Calculations on B2 RuNb with LDA yield a formation energy from the elements of -0.15 eV per atom.
With MACE-MPA-0 (machine-learned potential), we obtain for Ca2RuNbO6 (P4/mmm) a formation energy from the elements of -2.39 eV per atom.
Calculations on Ba2TiSnO6 (Pmm2) (+2% biaxial strain in the (001) plane, other dimensions held) with PBE yield an average nearest-neighbor distance of 2.170 Å, a shortest Ba nearest-neighbour distance of 2.853 Å and a longest Ba bond length in the first coordination shell of 3.019 Å.
Calculations on Co4Mn3Ge6 (Cmm2) with PBE yield a formation energy from the elements of -0.14 eV per atom.
Calculations on TiP (Fm-3m) (starting from the C2/m structure) with LDA (remark: doubtful) yield a total-energy difference E − E_P63/mmc of -64.56 meV/atom.
Calculations on Ti2NbCN2 (Amm2) ((100) in-plane biaxial strain of +0.5%) with PBE yield a calculated band gap of 0.00 eV.
With PET-MAD-S 1.6 (machine-learned potential), we obtain for L11 NiCu (-2.4% uniaxial strain parallel to [1-100]) an E_strain of 4.432 meV/atom and a longitudinal stress in uniaxial tension (+) or compression (−) of -5.378 GPa.
Calculations on MgLu2TiO6 (P4/mmm) (fixed MgLa2TiO6 cell) with PBEsol (remark: doubtful) yield a me* of 0.59 m0.
In experiments on Nb2O5 (C2/c), the volume is 11.91 Å³/atom (diffraction). Calculations on Nb2O5 (Pbam) with PBE yield a V/N of 17.7 Å^3/atom.
With PET-OMAD-S (machine-learned potential), we obtain for KCd4P3 (R-3m) ((0001) in-plane biaxial strain of +3%) a lowest zone-center optical phonon frequency (negative if imaginary) of 33.33 1/cm.
Calculations on In2AlP3 (P3m1) ((11-20) in-plane biaxial strain of -1%) with PBE yield a V/N of 24.1 Å^3/atom.
Calculations on Hg2ZnSe3 (C2) with PBE+D3(BJ) yield a cell parameter a of 6.887 Å, a unit-cell parameter b of 4.395 Å, a cell parameter along the c axis of 9.653 Å, a mass density of 8.012 g cm⁻³, an average nearest-neighbor distance of 2.510 Å and a β angle of the conventional unit cell of 93.51 deg.
With PET-OMat-S (machine-learned potential), we obtain for VAl (P-6m2) ((0001) in-plane biaxial strain of +4.5%) a V/N of 15.6 Å^3/atom.
With PBE, we obtain for In2NSb (P3m1) (remark: doubtful) a Fermi velocity averaged over the Fermi surface of 3.585 10⁵ m/s.
With r²SCAN+rVV10, we obtain for Cd3PbO4 (I4mm) (remark: doubtful: it includes the strain energy of another functional's geometry) a formation energy from the elements of -0.97 eV per atom.
Calculations on HgCd3S3Se (P3m1) with WC yield a reciprocal of the direction-averaged inverse hole effective mass of 0.181 m0.
Calculations on HfNF (F-43m) with PET-MAD-S 1.6+D3(BJ) (machine-learned potential) yield an arithmetic mean of the Voigt and Reuss shear moduli of 79.26 GPa, a Hill-averaged Young's modulus of 213.6 GPa, an elastic constant C11 of 478.2 GPa, an elastic constant C12 of 110.4 GPa, an elastic constant C44 of 41.48 GPa and a Poisson's ratio (Voigt–Reuss–Hill average) of 0.347.
With LDA, we obtain for PbSiP2 (R3m) a V/N of 25.0 Å^3/atom.
As measured, GaP (F-43m) has a volume of 20.24 Å³/atom (diffraction). With LDA, we obtain for zinc-blende GaP (F-43m) a V/N of 20.1 Å^3/atom.
With PBEsol, we obtain for MgZnSi2O6 (R3) ((10-10) biaxial strain, ε∥ = +1.5%, ε⊥ = 0) a me* of 0.37 m0.
With optB86b-vdW, we obtain for Mn3GaN (P4/mmm) (fixed Mn3NiN cell) a calculated band gap of 0.00 eV.
Calculations on rhombohedral BiAlO3 (R3c) with AM05 yield a V/N of 11.0 Å^3/atom.
With r2SCAN, we obtain for Al2AsSb (R3m) ((0001) in-plane biaxial strain of -0.8%) (remark: doubtful: it includes the strain energy of another functional's geometry) an E_strain of -1.765 meV/atom.
With PW91, we obtain for PbZnS2 (R-3m) (at 4 GPa) a V/N of 20.2 Å^3/atom.